First-principles data

r2SCAN gives ordered NiSn1.25Ge0.75 in P-43m a lattice parameter a of 6.036 Å, a calculated density of 7.902 g/cm³, a mean nearest-neighbour (NN) spacing of 2.599 Å, a shortest Sn nearest-neighbour distance of 2.568 Å and a maximum distance from Sn to its first-shell neighbors of 2.659 Å.
r2SCAN predicts that Tl2SnZn2Te4 in C2/m has a lattice parameter a of 16.58 Å, a b of 4.381 Å, a cell parameter along the c axis of 8.438 Å, a calculated density of 6.706 g/cm³, a mean nearest-neighbour (NN) spacing of 2.891 Å and a lattice angle β of the conventional cell of 109.2 °.
PBEsol predicts that Sn6Se2Te3S in C2 has a lattice parameter a of 7.442 Å, a b of 12.96 Å, a cell parameter along the c axis of 7.464 Å, a calculated density of 6.297 g/cm³, a mean nearest-neighbour (NN) spacing of 2.948 Å and a lattice angle β of the conventional cell of 109.8 °.
r2SCAN gives Pt3Au in Cmmm a lattice parameter a of 5.632 Å, a b of 8.034 Å, a cell parameter along the c axis of 2.791 Å, a calculated density of 20.57 g/cm³ and a mean nearest-neighbour (NN) spacing of 2.791 Å.
r2SCAN predicts that BeAg2TiSe4 in I-4 has a lattice parameter a of 5.856 Å, a cell parameter along the c axis of 10.88 Å, a calculated density of 5.240 g/cm³, a mean nearest-neighbour (NN) spacing of 2.363 Å, a shortest Se nearest-neighbour distance of 2.238 Å and a maximum distance from Se to its first-shell neighbors of 2.666 Å.
r2SCAN gives Pt2Au3 in R-3m a lattice parameter a of 2.840 Å, a cell parameter along the c axis of 35.46 Å, a calculated density of 19.73 g/cm³, a mean nearest-neighbour (NN) spacing of 2.840 Å, a shortest Au nearest-neighbour distance of 2.840 Å and a maximum distance from Au to its first-shell neighbors of 2.925 Å.
r2SCAN gives PbCdSn2Te4 in P2/m (-0.8% uniaxial strain along [001]) a lattice parameter a of 7.759 Å, a b of 4.504 Å, a cell parameter along the c axis of 7.725 Å, a calculated density of 6.967 g/cm³, a mean nearest-neighbour (NN) spacing of 3.136 Å and a shortest Te nearest-neighbour distance of 3.101 Å.
r2SCAN predicts that Co2FeAl in Fm-3m (-0.75% uniaxial strain along [111]) has a lattice parameter a of 5.650 Å, a calculated density of 7.391 g/cm³, a mean nearest-neighbour (NN) spacing of 2.432 Å, a shortest Al nearest-neighbour distance of 2.433 Å, a maximum distance from Al to its first-shell neighbors of 2.451 Å and an average lateral strain of 0.142 %. Experimentally, unstrained Co2FeAl (Heusler, Fm-3m) has a = 5.73 Å.
r2SCAN+D3(BJ) gives CdI2-type SnSe2 (+1.5% biaxial strain in the (0001) plane) a lattice parameter a of 3.883 Å, a cell parameter along the c axis of 6.133 Å, a calculated density of 5.736 g/cm³, a mean nearest-neighbour (NN) spacing of 2.729 Å, a shortest Se nearest-neighbour distance of 2.729 Å and a maximum distance from Se to its first-shell neighbors of 2.729 Å. In the lab, unstrained SnSe2 (P-3m1) shows a = 3.808, c = 6.129 Å (powder X-ray diffraction). In the lab, unstrained SnSe2 (trigonal, P-3m1) shows a density of 6.01 g/cm³.
r2SCAN predicts that GeSi3 in Pmn21 has a lattice parameter a of 3.885 Å, a b of 7.768 Å, a cell parameter along the c axis of 5.493 Å, a calculated density of 3.143 g/cm³ and a mean nearest-neighbour (NN) spacing of 2.364 Å.
r2SCAN predicts that Ba2CuNiGe6 in Amm2 has a lattice parameter a of 6.385 Å, a b of 6.397 Å, a cell parameter along the c axis of 10.16 Å, a calculated density of 6.661 g/cm³, a mean nearest-neighbour (NN) spacing of 2.638 Å and a shortest Ge nearest-neighbour distance of 2.412 Å.
HSE06 predicts that Ba2Ag2S2Se in C2/m (+1.5% biaxial strain in the (001) plane) has a lattice parameter a of 15.30 Å, a b of 4.522 Å, a cell parameter along the c axis of 6.263 Å, a calculated density of 5.059 g/cm³, a mean nearest-neighbour (NN) spacing of 2.745 Å and a shortest Ba nearest-neighbour distance of 3.118 Å.
r2SCAN predicts that Cs3H2F in P-3m1 has a lattice parameter a of 4.399 Å, a cell parameter along the c axis of 10.85 Å, a calculated density of 3.832 g/cm³ and a mean nearest-neighbour (NN) spacing of 3.099 Å.
r2SCAN gives TiNbGaAl in Pmmm (-1% biaxial strain in the (100) plane) a lattice parameter a of 3.964 Å, a b of 3.964 Å, a cell parameter along the c axis of 4.047 Å, a calculated density of 6.201 g/cm³, a mean nearest-neighbour (NN) spacing of 2.803 Å and a shortest Al nearest-neighbour distance of 2.803 Å.
r2SCAN predicts that Sc2Co4BCSi2 in Amm2 has a lattice parameter a of 5.066 Å, a b of 5.062 Å, a cell parameter along the c axis of 8.827 Å, a calculated density of 5.937 g/cm³ and a mean nearest-neighbour (NN) spacing of 2.183 Å.
r2SCAN predicts that ordered Mg0.75Zn0.25O in Pmm2 has a lattice parameter a of 3.479 Å, a b of 4.220 Å, a cell parameter along the c axis of 6.020 Å, a calculated density of 3.801 g/cm³, a mean nearest-neighbour (NN) spacing of 2.002 Å and a shortest Mg nearest-neighbour distance of 1.993 Å.